DFT results

compound; symmetry; system; functional; remark; result; measured
WZrC₂; P-6, No. 174; in the unit cell of WTiC₂; HSE03; -; density of states within about 0.4 eV of the Fermi level 0.394 states/eV per atom; -
YAgSn₂S₄; P2/m, No. 10; -; PET-OMat-S (machine-learned potential); -; volume 23.4 Å³ per atom; -
CsHF; C2/m, No. 12; -0.75% uniaxial strain parallel to [100]; DFT-LDA; doubtful: it relaxed to a cell whose proportions differ from the given one's by over 8%; volume 20.0 Å³ per atom; -
Zr₂Zn; C2/m, No. 12; in the unit cell of Zr₂Au; GGA-PBEsol; -; "density of states within about 0.4 eV of the Fermi level 0.926 states/eV per atom; highest zone-centre vibration of the computed cell 205.4 cm⁻¹"; -
RbNa₂CuSe₂; I4mm, No. 107; -; GGA-PBEsol; -; "lowest optical phonon at the zone centre (negative if imaginary) 23.82 cm⁻¹; mean electronic relative permittivity 3.998; onset of strong absorption (10 per μm) 3.002 eV; reflectance at 589 nm 16.82 %; refractive index at 589 nm 2.390; extinction coefficient at 589 nm 0.045"; -
Al₄Se₃STe₂; C2, No. 5; -; HSE; -; theoretical band gap 1.73 eV; -
Ca₂IrO₃; Immm, No. 71; -; r²SCAN; -; volume 13.0 Å³ per atom; -
InAl₂P₂Sb; Cm, No. 8; -1.2% uniaxial strain parallel to [100]; HSE; -; theoretical band gap 1.70 eV; -
MgY₂GeN₄; I-42m, No. 121; -; GGA-PBEsol; -; volume 14.9 Å³ per atom; -
BaSbAsO6; P312; at 4 GPa; r²SCAN; without LO-TO splitting; highest zone-center phonon 721 cm⁻¹; -
SrIr2As2; I4/mmm; -; r²SCAN; -; "elastic constant C33 110.9 GPa; elastic constant C44 4.22 GPa; Poisson's ratio (Hill average) 0.382"; -
NaLuO2; P63/mmc; +2% uniaxial strain along [1-100]; B1WC; -; theoretical smallest direct gap 4.901 eV; -
PbCd₂ZnSe₄; Pm, No. 6; -; BEEF-vdW; -; volume 30.7 Å³ per atom; -
alpha-tantalum metal; -; -1.5% (111) biaxial strain; DFT-LDA; -; "density of states within about 0.2 eV of the Fermi level 1.385 states/eV per atom; mean Fermi velocity 5.874 10⁵ m/s; Drude plasma energy (mean over directions) 9.089 eV; Drude plasma energy (in the basal plane) 9.082 eV; Drude plasma energy (along c) 9.102 eV; resistivity times mean free path, ρλ (mean over directions) 4.094 10⁻¹⁶ Ω m²"; unstrained Ta (Im-3m): plasma energy = 6.2 eV, plasma energy = 7.2 eV (295 K, Drude fit)
Pd₆CuAu₂Zn₃; Cmmm, No. 65; -; MACE-MPA-0 (machine-learned potential); -; "shear modulus (Hill average) 45.12 GPa; Young's modulus (Hill average) 122.2 GPa; highest zone-centre vibration of the computed cell 189.4 cm⁻¹; energy of mixing from Pd2AuZn and Pd2CuZn in the P4/mmm structure 10.51 meV/atom; Poisson's ratio (Hill average) 0.355; longitudinal speed of sound in a polycrystal 4.121 km/s"; -
SrCaO2; R-3m; -; GGA-PBEsol; without LO-TO splitting; highest zone-center phonon 447 cm⁻¹; -
TlGaSSe; C2/m, No. 12; -; SCAN+rVV10; -; electron effective mass 0.24 electron masses; -
YScAsTe; R3m, No. 160; -; r²SCAN; -; "resistivity times mean free path, ρλ (in the basal plane) 17.25 10⁻¹⁶ Ω m²; resistivity times mean free path, ρλ (along c) 71.56 10⁻¹⁶ Ω m²"; -
WTi₅N₃; P3m1, No. 156; in the unit cell of WMo₅N₃; r2SCAN+SOC; -; density of states within about 0.2 eV of the Fermi level 0.885 states/eV per atom; -
TiCr₅; C2/m, No. 12; -2.4% (010) biaxial strain; HSE; -; theoretical band gap 0.00 eV; -
Cu₂HgSiSe₄; I-42m, No. 121; -3% (001) biaxial strain; HSE; -; volume 22.3 Å³ per atom; -
ZnPbTe₂; P-4m2, No. 115; -; GGA-PBEsol; -; volume 36.0 Å³ per atom; -
In₃Al₃P₅Sb; P3m1, No. 156; -; r2SCAN+rVV10; doubtful: it includes the strain energy of another functional's geometry; formation energy -0.40 eV per atom; -
Co₂PtNi; I4/mmm, No. 139; -1% (100) biaxial strain; EAM (force field); -; lowest optical phonon at the zone centre (negative if imaginary) 150.0 cm⁻¹; -